Within PBEsol+DMFT, Zr2Ta2CoIrSi4 (space group C222) is found to have a largest lasting moment of a d shell in the paramagnet of 0.506 μB, a largest instantaneous moment of a d shell of 1.481 μB and a mass enhancement of the quasiparticles of 1.221. Nb4Mo3Ni (space group Pmmm) was studied in HSE06, where its computed band gap equals 0.00 eV. Within PBEsol, Y2S (space group P63mc) is found to have an energy of formation of -1.41 eV/atom. MgHgZnS3 (space group P3m1) was studied in r2SCAN, where its lattice constant a equals 3.997 Å, its lattice constant c equals 9.821 Å, its density equals 4.723 g/cm³ and its mean distance to the nearest neighbour equals 2.409 Å. Within LDA (VWN), LaNi3Rh2 (space group Cmmm) is found to have a computed band gap of 0.00 eV. When MnFeB2 (alloy, Pnma) is measured, the saturation moment per atom is 0.6816 μB (magnetometry). Within HISS, MnFeB2 (space group Amm2) is found to have a net moment of 1.34 μB/atom. ZrRhBi (space group F-43m) (+2% biaxial strain in the (001) plane) was studied in HSE06, where its computed smallest direct gap equals 1.391 eV. ZrV3 (space group Fm-3m) (in the unit cell of TiV3) was studied in PBEsol, where its lowest optical phonon at the zone centre (negative if imaginary) equals 169.7 cm⁻¹.